Computed values

Within SevenNet-l3i5 (machine-learned potential), ordered SnSe₁.₅S₀.₅ in R3̄m, No. 166 is found to have a volume of 27.5 Å³/atom.

Within MACE-MPA-0 (machine-learned potential), CoPd2Ni in Pmm2 is found to have a volume of 13.4 Å³/atom.

GeC₃Si₁₆ in P1, No. 1 was studied in SevenNet-l3i5 (machine-learned potential), where its volume equals 17.1 Å³/atom.

W2Se3S in Cm was studied in PBE+D3(BJ), where its volume equals 19.3 Å³/atom.

MgKSb in P6₃mc, No. 186 was studied in PBEsol, where its volume equals 38.8 Å³/atom. When MgKSb (P4/nmm) is measured, the volume is 31.65 Å³/atom (diffraction).

PtNiCoSi₆ in Imm2, No. 44 was studied in PET-OMat-S (machine-learned potential), where its volume equals 14.0 Å³/atom.

Within PBE, NiCo₂RuSi₈ in P2/m, No. 10 is found to have a volume of 13.5 Å³/atom.

FeB-type HfSi in Pnma, No. 62 was studied in PBEsol, where its volume equals 16.8 Å³/atom. In the lab, it shows a volume of 16.97 Å³/atom (diffraction).

Within SevenNet-0 (machine-learned potential), AlIn₅Sb₆ in Pm, No. 6 is found to have a volume of 35.4 Å³/atom.

Within MACE-MPA-0 (machine-learned potential), ordered In₀.₅GaAl₀.₅O₃ in R3, No. 146 is found to have a volume of 10.4 Å³/atom.

Within PBE+D3(BJ), ordered Hf₀.₅Zr₀.₅AsBr in P2/m, No. 10 is found to have a volume of 23.7 Å³/atom.

AsSbI6 in R3 was studied in PBE+D3(BJ), where its volume equals 38.2 Å³/atom.

PtPd₅Ge₃ in Amm2, No. 38 was studied in PBEsol, where its volume equals 14.9 Å³/atom.

Within MACE-MPA-0 (machine-learned potential), CuAl₃Sc₄ in Im3̄m, No. 229 is found to have a volume of 18.9 Å³/atom.

C49 ZrSi₂ was studied in PET-OMat-S (machine-learned potential), where its volume equals 16.8 Å³/atom. Experimentally, it has a volume of 16.79 Å³/atom (diffraction).

Si₂GeN₄ in P2₁/m, No. 11 was studied in r2SCAN, where its volume equals 11.0 Å³/atom.

Within PBE, ordered Hf₀.₅Zr₀.₅NbO₄ in P422, No. 89 is found to have a volume of 11.2 Å³/atom.

Within PET-OMat-S+D3(BJ) (machine-learned potential), MgHgSe2 in P-4m2 is found to have a volume of 27.6 Å³/atom.

Ca3Ag3SbPAs in P-6 was studied in PBEsol, where its volume equals 21.2 Å³/atom.

SnGe3Se4 in Pm-3m was studied in MACE-MPA-0 (machine-learned potential), where its volume equals 23.9 Å³/atom.

Within GFN1-xTB (tight binding), MoHfW₂S₄Se₄ in Pm, No. 6 (remark: doubtful: it relaxed to a cell whose proportions differ from the given one's by over 8%) is found to have a volume of 18.9 Å³/atom.

Within PET-OMat-S (machine-learned potential), AlIn₄B₃Sb₄As₄ in Imm2, No. 44 is found to have a volume of 25.1 Å³/atom.

Within SevenNet-0 (machine-learned potential), SiO₂ in Pna2₁, No. 33 is found to have a volume of 15.6 Å³/atom. Experiment gives SiO2 (P3221) a volume of 12.55 Å³/atom (diffraction).

Within PBE, Ag4AlIn3Te8 in C2 is found to have a volume of 34.1 Å³/atom.

FeCo2Pt in C2/m was studied in EAM (force field), where its volume equals 11.9 Å³/atom.

Within MACE-MPA-0 (machine-learned potential), Au₃Nb in Fm3̄m, No. 225 is found to have a volume of 18.0 Å³/atom.

Within PBE, SiGe in Pmm2 is found to have a volume of 22.1 Å³/atom.

AsSbSTe₂ in R3m, No. 160 was studied in PET-MAD-S 1.6+D3(BJ) (machine-learned potential), where its volume equals 27.8 Å³/atom.

Within MACE-MPA-0 (machine-learned potential), GeSiO4 in C2 is found to have a volume of 16.5 Å³/atom.

ordered Si₁.₅Ge₀.₅N₂O in P1, No. 1 was studied in PBEsol, where its volume equals 12.4 Å³/atom.

Within r2SCAN, S phase (Al₂CuMg) is found to have a volume of 16.2 Å³/atom. As measured, Al2CuMg (Cmcm) has a volume of 16.55 Å³/atom (diffraction).

Within PBE, InGaAl2O6 in Cm is found to have a volume of 11.3 Å³/atom.